Compound, Symmetry, System, Theory, Remark, Electron work function [eV], lab value
rock-salt TiN, -, "(001) facet, 8.4 Å thick film", LDA, -, 3.11, TiN (Fm-3m): work function 3.75 eV
SnAuY, -, "(10-10) slab, thickness ≈ 8 Å", HSE06, doubtful: this k-mesh is coarse for a metal, 4.38, -
Ca2Au2Pb, P4/mbm, "(100) surface, 4.0 Å film", LDA, -, 3.28, -
rhombohedral NbSSe, "R3m, no. 160", "isolated sheet, 3 monolayers", vdW-DF-cx, doubtful, 5.96, -
orthorhombic NiPdSi2, "Pmm2, no. 25", "(110) facet, 6.8 Å thick film", r²SCAN, -, 4.82, -
WNbTe3Se, -, isolated sheet, GGA-PBE, doubtful, 4.94, -
rutile-type PdF2, -, "(001) facet, 8.7 Å thick film", LDA, -, 5.85, -
hcp Ru, -, "(0001) facet, 8.5 Å thick film", GGA-PBEsol, -, 5.13, work function 5.51 eV ((0001) face)
SrO, -, "(001) slab, roughly 13 Å in thickness, outermost Sr sites occupied by Co", GGA-PBEsol, -, 5.61, -
AuAg, R-3m, "(10-10) surface, 5.9 Å film", revPBE, -, 4.63, -
Nb, Im-3m, "(111) surface, 12.3 Å film", optB88-vdW, -, 4.07, "work function 4.36 eV (bcc, single crystal, (111) face)"
orthorhombic ordered Hf0.5Ti0.5Si2, "F222, no. 22", "(110) facet, 6.3 Å thick film", GGA-PBE, doubtful, 4.00, -
trigonal AgAu2, "P-3m1, no. 164", "(11-20) facet, 5.8 Å thick film", GGA-PBEsol, -, 4.82, -
tetragonal CuRuTi2, "P4/mmm, no. 123", "(110) facet, 4.3 Å thick film", GGA-PBEsol, -, 4.27, -
orthorhombic TiSi, "Cmmm, no. 65", "(010) facet, 4.2 Å thick film", r2SCAN+rVV10, -, 3.69, -
hexagonal Fe3Ge2, "P-6m2, no. 187", "(11-20) facet, 5.9 Å thick film", r²SCAN, doubtful, 4.64, -
monoclinic NiPS3, "C2/m, no. 12", "isolated sheet, layer number N = 1", PBE+D3(BJ), not the ground state, 5.18, -
monoclinic ordered In0.5Ga0.5Sb, "Cm, no. 8", "(010) facet, 5.7 Å thick film", GGA-PBEsol, -, 4.36, -
cubic CoMoTa2, "Fm-3m, no. 225", "(110) facet, 4.5 Å thick film", rev-vdW-DF2, -, 4.59, -
Y2C2IBr, -, "neutral yttrium vacancy (site 1 of 2) in a sheet, supercell of 24 atoms", GGA-PBEsol, doubtful, 4.30, -
cubic Pd, "Fm-3m, no. 225", "(001) facet, 13.8 Å thick film", GGA-PBEsol, -, 5.14, Pd (Fm-3m): work function 5.33 eV (from a review of measurements)
purple plague (Al2Au), Fm-3m, "(111) surface, 13.9 Å film", LDA, -, 4.48, -
α-MoSi2, -, "(110) facet, 6.8 Å thick film", vdW-DF-C09, -, 4.22, MoSi2 (I4/mmm): work function 4.73 eV
NiAuSn8, C222, "(010) surface, 22.8 Å film", GGA-PBEsol, -, 3.97, -